Computed values

Task: estimate the PBEsol result for HfO2 (hafnium dioxide) (P42/nmc, tetragonal).
Answer: theoretical widest DOS gap near the Fermi level E_F 4.579 eV and theoretical electronic gap between occupied and empty levels 4.579 eV
Experiment gives HfO2 (phase not stated) a band gap of 5.6 eV (approximate, gate dielectric).

Q: What does HSE06 give for an isolated sheet of CrOCl (chromium(III) oxide chloride)?
A: The theoretical widest DOS gap near the Fermi level E_F is 3.418 eV, the theoretical electronic gap between occupied and empty levels is 3.418 eV and the largest atomic spin magnetic moment is 2.917 μB.

Task: estimate the LDA result for a neutral native magnesium interstitial in MgSe2Sr (R-3m, rhombohedral) (in-plane biaxial strain of -1.5%, (0001) orientation (pseudocubic {111}), 28-atom simulation cell) (remark: doubtful).
Answer: theoretical widest DOS gap near the Fermi level E_F 1.756 eV

Q: What does PBEsol give for Ca2Mg4AsBi3 (P3m1)?
A: The theoretical widest DOS gap near the Fermi level E_F is 0.467 eV and the theoretical electronic gap between occupied and empty levels is 0.467 eV.

Task: estimate the PBE result for a neutral calcium-on-magnesium antisite in As2CaMg2 (P-3m1, trigonal) (simulation box of 30 atoms).
Answer: theoretical widest DOS gap near the Fermi level E_F 1.293 eV and theoretical electronic gap between occupied and empty levels 1.293 eV

Task: estimate the PBE result for anticotunnite caesium selenide.
Answer: theoretical widest DOS gap near the Fermi level E_F 1.835 eV and theoretical electronic gap between occupied and empty levels 1.835 eV

Q: What does PBEsol give for F6KMg2Rb (P4/mmm, tetragonal)?
A: The theoretical widest DOS gap near the Fermi level E_F is 7.112 eV and the theoretical electronic gap between occupied and empty levels is 7.112 eV.

Q: What does HSE06 give for HfTiO4 (hafnium titanate) (Pc, monoclinic)?
A: The theoretical widest DOS gap near the Fermi level E_F is 4.775 eV and the theoretical electronic gap between occupied and empty levels is 4.775 eV.
As measured, HfTiO4 (orthorhombic, Pbcn) has an optical gap of 3.42 eV (film, as deposited, indirect allowed transition, XPS Hf:Ti 0.48:0.52, optical absorption).

Task: estimate the optB88-vdW result for InLiMn2Te4 (I-42m, tetragonal).
Answer: theoretical widest DOS gap near the Fermi level E_F 1.208 eV and theoretical electronic gap between occupied and empty levels 1.208 eV

Q: What does WC give for Cd4MgSe6Zn (Cm, monoclinic)?
A: The theoretical widest DOS gap near the Fermi level E_F is 0.784 eV and the theoretical electronic gap between occupied and empty levels is 0.784 eV.

Task: estimate the HSE06 result for Ga3InO6 (Cm, monoclinic).
Answer: theoretical widest DOS gap near the Fermi level E_F 3.390 eV and theoretical electronic gap between occupied and empty levels 3.390 eV
Experiment gives In0.5Ga1.5O3 (alloy, monoclinic beta-Ga2O3 type (dominant), C2/m) a band gap of 4.55 eV (film).

Task: estimate the optB88-vdW+U result for nitrogen incorporated on the oxygen sublattice (site 1 of 8) in MgO2Zn (P3m1, trigonal) (x_N = 12.5%) (remark: doubtful: the moment doesn't fit the electron count, so bands are partly filled on this k-mesh).
Answer: theoretical widest DOS gap near the Fermi level E_F 0.946 eV and theoretical electronic gap between occupied and empty levels 0.000 eV
In experiments on MgO2Zn (alloy, P63mc), the band gap is 4.5 eV (film).

Task: estimate the HSE06 result for zinc incorporated on the aluminum sublattice in AlCaLaO4 (I4mm, tetragonal) (on 1 of 5 sublattice sites).
Answer: theoretical widest DOS gap near the Fermi level E_F 3.759 eV, theoretical electronic gap between occupied and empty levels 0.487 eV, total spin magnetic moment of the cell 1 μB and largest atomic spin magnetic moment 0.166 μB

Task: estimate the PBE+D3(BJ) result for a neutral native oxygen interstitial in hexagonal CdH2O2 (-1.6% biaxial strain in the (0001) plane of the ordered structure, 45-atom supercell).
Answer: theoretical widest DOS gap near the Fermi level E_F 1.513 eV and theoretical electronic gap between occupied and empty levels 1.513 eV
As measured, CdH2O2 (P-3m1) has a band gap of 4.45 eV (nanostructure, 40 nm, optical absorption).

Task: estimate the HSE06@PBE result for Mg4N8Si3Sn (C2, monoclinic).
Answer: theoretical widest DOS gap near the Fermi level E_F 4.075 eV and theoretical electronic gap between occupied and empty levels 4.075 eV

Task: estimate the r2SCAN result for Cu2GaInO4 (P-3m1, trigonal).
Answer: theoretical widest DOS gap near the Fermi level E_F 0.805 eV and theoretical electronic gap between occupied and empty levels 0.805 eV

Q: What does PBE give for Rb3TaO8 (I-42m)?
A: The theoretical widest DOS gap near the Fermi level E_F is 3.221 eV and the theoretical electronic gap between occupied and empty levels is 3.221 eV.

Task: estimate the r²SCANh result for HfO8TiZr2 (Cmmm, orthorhombic).
Answer: theoretical widest DOS gap near the Fermi level E_F 3.884 eV and theoretical electronic gap between occupied and empty levels 3.884 eV

Q: What does HSE06 give for Sn substituting for Mn in MnAlO3 (P-1) (1 in 6) (remark: doubtful)?
A: The theoretical widest DOS gap near the Fermi level E_F is 1.861 eV.

Task: estimate the HSE06@PBE result for calcium incorporated on the strontium sublattice in BaF4Sr (R-3m, rhombohedral) (on 1 of 4 sublattice sites).
Answer: theoretical widest DOS gap near the Fermi level E_F 8.449 eV and theoretical electronic gap between occupied and empty levels 8.449 eV

Task: estimate the PBE result for AsGa2P (C2, monoclinic).
Answer: theoretical widest DOS gap near the Fermi level E_F 0.819 eV and theoretical electronic gap between occupied and empty levels 0.819 eV
Experiment gives AsGa2P (alloy, F-43m) a band gap of 2.0 eV (300 K).

Q: What does HSE06@PBE give for carbon incorporated on the nitrogen sublattice (site 4 of 4) in Al5GaN6 (R3, rhombohedral) (x_C = 4.17%)?
A: The theoretical widest DOS gap near the Fermi level E_F is 3.232 eV, the theoretical electronic gap between occupied and empty levels is 1.420 eV, the total spin magnetic moment of the cell is 1 μB and the largest atomic spin magnetic moment is 0.178 μB.

Q: What does r2SCAN give for sulfur incorporated on the nitrogen sublattice (site 4 of 4) in N7Sc6Y (C2/m, monoclinic) (x_S = 7.14%)?
A: The theoretical widest DOS gap near the Fermi level E_F is 0.477 eV and the theoretical electronic gap between occupied and empty levels is 0.000 eV.

Q: What does HSE06@PBE give for a neutral indium monovacancy (site 1 of 3) in AlIn3O6 (R3, rhombohedral) (simulation box of 40 atoms)?
A: The theoretical widest DOS gap near the Fermi level E_F is 1.334 eV, the theoretical electronic gap between occupied and empty levels is 0.868 eV, the total spin magnetic moment of the cell is 3 μB and the largest atomic spin magnetic moment is 0.312 μB.

Q: What does PBEsol give for a neutral Al vacancy in LaYAl2O6 (R32) (40-atom cell)?
A: The theoretical widest DOS gap near the Fermi level E_F is 4.484 eV and the theoretical electronic gap between occupied and empty levels is 0.021 eV.

Task: estimate the PBE+D3 result for a neutral native aluminum interstitial in AlGa2InSb4 (R3m, rhombohedral) (simulation box of 32 atoms).
Answer: theoretical widest DOS gap near the Fermi level E_F 0.217 eV and theoretical electronic gap between occupied and empty levels 0.000 eV

Q: What does HSE06@PBE give for Ge substituting for Si in stishovite (SiO2) (P42/mnm) (1 in 8)?
A: The theoretical widest DOS gap near the Fermi level E_F is 6.532 eV and the theoretical electronic gap between occupied and empty levels is 6.532 eV.
Experimentally, undoped SiO2 (P42/mnm) has an optical gap of 8.75 eV (single crystal, 290 K, optical absorption threshold).

Task: estimate the SCAN result for BaO9SnSr2Ti2 (P3m1, trigonal).
Answer: theoretical widest DOS gap near the Fermi level E_F 2.863 eV and theoretical electronic gap between occupied and empty levels 2.863 eV

Q: What does TASK give for Bi2ClO4Y (P4/mmm, tetragonal)?
A: The theoretical widest DOS gap near the Fermi level E_F is 2.726 eV and the theoretical electronic gap between occupied and empty levels is 2.726 eV.
Experimentally, Bi2ClO4Y (P4/mmm) has a band gap of 2.5 eV (powder, diffuse reflectance).

Q: What does PBE+D3 give for a neutral germanium monovacancy (site 2 of 3) in Ge3N8Si2Sn (Pm, monoclinic) (simulation box of 28 atoms)?
A: The theoretical widest DOS gap near the Fermi level E_F is 1.313 eV and the theoretical electronic gap between occupied and empty levels is 0.000 eV.

Task: estimate the HSE06 result for a neutral Se-on-Pb antisite (site 2 of 2) in Pb3SSe2 (Immm) (30-atom cell).
Answer: theoretical widest DOS gap near the Fermi level E_F 0.959 eV and theoretical electronic gap between occupied and empty levels 0.959 eV

Task: estimate the LDA result for tin incorporated on the antimony sublattice in Al2BiSb (R3m, rhombohedral) (on 1 of 7 sublattice sites).
Answer: theoretical widest DOS gap near the Fermi level E_F 0.491 eV and theoretical electronic gap between occupied and empty levels 0.000 eV